DFT results

At the PBEsol level, tetragonal scheelite BiVO4(001) surface in I41/a, No. 88 (slab thickness = 8.7 Å) shows an ionization potential of 7.19 eV. According to PBE+D3, a nanosheet of Sb2Se2Te in R-3m, No. 166 (layer number N = 1) has an ionization potential of 5.47 eV. At the LDA level, rutile TiO2(110) surface (slab thickness = 12.9 Å) shows an ionization potential of 7.71 eV. In experiments on the (110) surface of TiO2 (P42/mnm), the ionisation energy is 7.67 eV (single crystal, (110) face, UPS work function plus XPS valence-band edge). At the rev-vdW-DF2 level, a nanosheet of α-GeSe in Pnma, No. 62 (3L) shows an ionization potential of 4.71 eV. Measurements on GeSe (orthorhombic (GeS-type, Pnma)) find an ionisation energy of 5.47 eV (photoemission). According to HSE06@PBE, the (110) surface of ZrSiO4 in I41/amd (7.0 Å film) has an ionization potential of 9.02 eV. At the PBE level, the (100) face of sodium aluminum germanide NaAlGe in P4/nmm, No. 129 (slab thickness = 4.2 Å) shows an ionization potential of 3.13 eV. At the LDA level, the (0001) face of titanium selenide Ti3Se4 in P63/m, No. 176 (slab thickness = 5.3 Å) shows an ionization potential of 4.71 eV. At the PBE level, the (001) face of periclase (MgO) (slab thickness = 8.5 Å) shows an ionization potential of 5.24 eV. Measurements on MgO (Fm-3m) find an ionisation energy of 6.7 eV (MIES). According to PBE, the (110) face of schiavinatoite (BNbO4) (slab thickness = 4.4 Å) has an ionization potential of 7.89 eV. At the rSCAN level, the (001) face of lithium platinum fluoride Li2PtF6 in P42/mnm, No. 136 (slab thickness = 9.2 Å) shows an ionization potential of 7.54 eV. According to PBEsol, the (0001) face of lonsdaleite (C) (H-passivated thin film, t = 10.4 Å) has an ionization potential of 3.24 eV. At the PBE level, CuPt-ordered Ga2PAs(11-20) surface in R3m, No. 160 (slab thickness = 3.9 Å) shows an ionization potential of 5.39 eV. According to PBE, a sheet of SnSO4 has an ionization potential of 7.66 eV. At the AM05 level, SnGeO4(100) surface in I-4m2, No. 119 (slab thickness = 5.8 Å) shows an ionization potential of 6.13 eV. According to PBEsol, zinc-blende ZnTe(110) surface (slab thickness = 8.6 Å) has an ionization potential of 5.18 eV. In the lab, it shows an ionisation energy of 5.76 eV ((110) face). At the HSE06@PBE level, monoclinic ZrO2(010) surface (slab thickness = 5.2 Å) shows an ionization potential of 5.09 eV. At the PBE+D3(BJ) level, a nanosheet of magnesium aluminum sulfide MgAl2S4 in R-3m, No. 166 (layer number N = 1) shows an ionization potential of 5.32 eV. According to PBE, a (010) film of HfO2 (about 8 Å thick) has an ionization potential of 3.67 eV. At the HSE06@PBE level, the (0001) surface of beta-Si3N4 in P63/m (4.4 Å film) shows an ionization potential of 6.75 eV. At the PBE+D3(BJ) level, a nanosheet of titanium tin selenide TiSn3Se8 in P2/m, No. 10 (2L) shows an ionization potential of 5.94 eV. According to PBE+D3(BJ), B1 KCl(001) surface (slab thickness = 15.6 Å) has an ionization potential of 6.22 eV. As measured, KCl (Fm-3m) has an ionisation energy of 8.6 eV (slow-electron absorption). At the PBE level, the (11-20) face of scandium zinc aluminum oxide ScZnAlO4 in R3m, No. 160 (slab thickness = 4.8 Å) shows an ionization potential of 5.50 eV. At the HSE06@PBE level, 3C-SiC(110) surface (H-passivated thin film, t = 4.6 Å) shows an ionization potential of 5.87 eV. At the PBEsol level, the (11-20) surface of MgCd3Se2Te2 in P3m1 (6.8 Å film) shows an ionization potential of 5.65 eV. At the PBE level, the (11-20) face of sodium yttrium fluoride NaYF4 in R-3m, No. 166 (slab thickness = 3.9 Å) shows an ionization potential of 8.33 eV. At the PBE0@PBE level, rock-salt NaCl(001) surface in Fm-3m, No. 225 (slab thickness = 11.2 Å) shows an ionization potential of 8.12 eV. When NaCl (Fm-3m) is measured, the ionisation energy is 9 eV. According to LDA, ZnSiO3(100) surface in C2/m, No. 12 (slab thickness = 17.6 Å) has an ionization potential of 6.80 eV. According to HSE06, the (010) face of yttrium scandium nitride YSc2N3 in Immm, No. 71 (slab thickness = 4.7 Å) has an ionization potential of 3.66 eV. At the PBE+D3(BJ) level, a sheet of MoSeTe in R3m (1 layer) (remark: doubtful) shows an ionization potential of 5.46 eV. At the PBEsol level, LiSbTe2(11-20) surface in R-3m, No. 166 (slab thickness = 4.3 Å) shows an ionization potential of 4.58 eV. According to PBEsol, the (101) face of indium telluride InTe in I4/mcm, No. 140 (slab thickness = 5.4 Å) has an ionization potential of 4.69 eV. At the PBEsol level, the (11-20) face of zinc zirconium oxide ZnZrO3 in R3c, No. 161 (slab thickness = 5.3 Å) shows an ionization potential of 6.64 eV.